formula; space group; method; remark; result; experimental value
CaS3; Aea2; SOGGA; -; energy of formation -1.01 eV per atom; -
MoZrSiGe; Pmm2, no. 25; PET-OMAD-S (machine-learned potential); doubtful: it relaxed to a cell whose proportions differ from the given one's by over 8%; energy of formation -0.39 eV per atom; -
KZnP; P63/mmc; PET-OMat-S+D3(BJ) (machine-learned potential); -; volume 23.8 Å³ per atom; volume = 24.48 Å³/atom (diffraction)
NiRuW2; Pmm2, no. 25; r2SCAN; -; longest distance from W to its first shell of neighbours 2.782 Å; -